When Cu3Ag (Pmmn) (at the lattice parameters of Cu3In) is calculated with r2SCAN, the average distance from each atom to its closest neighbor is 2.600 angstrom and the average of the 12 shortest interatomic distances from the Ag site is 2.718 angstrom.
We ran PET-MAD-S 1.6 (machine-learned potential) on SrLa3Te4 (Cmmm) and found that its volume per atom is 34 A^3/atom.
We ran PBEsol on MgAl2P2 (P6_3/mmc) and found that its formation energy per atom is -0.5 eV atom⁻¹.
When Co6Cu2FeNi (Amm2) is calculated with EAM (force field), the modulus of rigidity (Hill average) is 57.35 GPa, the VRH Young's modulus is 153.4 GPa, the VRH Poisson's ratio is 0.337, the polycrystalline longitudinal sound velocity is 5.173 km s⁻¹, the S-wave velocity of the polycrystalline material is 2.563 km s⁻¹ and the Debye temperature derived from elastic moduli is 381.4 K.
When YCuS2 (P3m1) is calculated with PBEsol, the softest optical mode frequency at q = 0 (negative if unstable) is 95.51 cm⁻¹, the average high-frequency dielectric constant is 9.109 and the orientationally averaged refractive index in the long-wavelength limit is 3.018.
We ran PBEsol on Pt3Si (C2/m) (-1% biaxial strain in the (100) plane) and found that its volume per atom is 14 A^3/atom.
We ran r2SCAN on ZnSnCl6 (P312) and found that its B_0 is 43 GPa.
We ran PBEsol on SrBaBi (I4/mmm) (at the lattice parameters of SrBaSb) and found that its theoretical electronic band gap is 0.0 eV.
We ran MACE-MPA-0 (machine-learned potential) on HfSi (P63/mmc) and found that its volume per atom is 23 A^3/atom. As measured, HfSi (Pnma) has a volume of 16.97 Å³/atom (diffraction).
When TaW3Se8 (P-6m2) (uniaxial strain ∥ [11-20]: +1%) is calculated with r2SCAN+D3(BJ), the cell parameter along the c axis is 25.97 angstrom, the volumetric mass density is 8.969 g/cm3, the average distance from each atom to its closest neighbor is 2.542 angstrom, the minimum distance from W to its nearest neighbors is 2.535 angstrom, the d_max from W to its first coordination shell is 2.544 angstrom and the mean strain normal to the load axis is -0.186 %.
When O (P4_2/mnm) is calculated with sX-LDA, the optical extinction coefficient at a wavelength of 589 nm is 0.000 and the optical extinction coefficient at a wavelength of 193 nm is 0.000.
When RuF2Cl2 (Cmmm) (at the lattice parameters of RuF2Br2) is calculated with r2SCAN+rVV10, the B_0 is 10 GPa.
When K2NiF4-type Ca2GeO4 (biaxially strained by +1.5% in the (100) plane) is calculated with DD-RSH-CAM, the onset of the high-absorption region (α ≥ 10/μm) is 7.512 eV, the reflectance (589 nm) is 7.833 %, the refractive index n (λ = 589 nm) is 1.777, the optical extinction coefficient at a wavelength of 589 nm is 0.000, the refractive index n (λ = 193 nm) is 2.014 and the optical extinction coefficient at a wavelength of 193 nm is 0.000.
We ran rev-vdW-DF2 on TiNb3S8 (P-3m1) and found that its near-Fermi-level density of states (DOS, window half-width ≈ 0.4 eV) is 0.505 states/eV per atom.
When tetragonal BaTiO3 (P4mm) is calculated with PBEsol, the formation energy per atom is -3.3 eV atom⁻¹. Experimentally, it has a formation enthalpy of -1659.8 kJ/mol (298 K).
We ran PBEsol on In2Al3N3P2 (R3m) (uniaxial strain ∥ [0001]: +1.5%) and found that its volume per atom is 16 A^3/atom.
When RuCoSi (P4/nmm) is calculated with r2SCAN-L, the magnetization M is 0.4 μB/atom.
We ran TM on PuRuB4 (Cmmm) (uniaxial strain ∥ [010]: +3%) (remark: not the ground state) and found that its theoretical electronic band gap is 0.0 eV.
We ran PBEsol on SnTiSe4 (P-42c) and found that its near-Fermi-level density of states (DOS, window half-width ≈ 0.4 eV) is 0.262 states/eV per atom.
We ran r2SCAN on YLu2Sc3Pd6 (Immm) (uniaxial strain ∥ [001]: +0.5%) and found that its near-Fermi-level density of states (DOS, window half-width ≈ 0.4 eV) is 0.600 states/eV per atom, its total energy per atom referenced to zero strain is 0.158 meV per atom and its tension-positive uniaxial stress is 0.501 GPa.
When K5HF4 (R-3m) is calculated with HSE06, the theoretical minimum direct energy gap is 5.803 eV.
We ran PBEsol on CrVO4-type PVO4 (Cmcm) (parallel spin configuration) and found that its cell parameter a is 5.207 angstrom, its length of lattice vector b is 7.812 angstrom, its cell parameter along the c axis is 6.277 angstrom, its volumetric mass density is 3.796 g/cm3 and its average distance from each atom to its closest neighbor is 1.607 angstrom. In experiments on PVO4 (Cmcm), a = 5.232, b = 7.774, c = 6.285 Å (X-ray diffraction, on the paper's own axes).
We ran r2SCAN on CsCl-type CoGa (uniaxial strain ∥ [001]: +2.4%) and found that its volumetric mass density is 9.247 g/cm3, its average distance from each atom to its closest neighbor is 2.467 angstrom, its minimum distance from Co to its nearest neighbors is 2.467 angstrom, its d_max from Co to its first coordination shell is 2.467 angstrom and its mean strain normal to the load axis is -0.969 %.
We ran HSEsol+SOC on CaCu2Sn2 (Cmcm) and found that its near-Fermi-level density of states (DOS, window half-width ≈ 0.2 eV) is 0.278 states/eV per atom.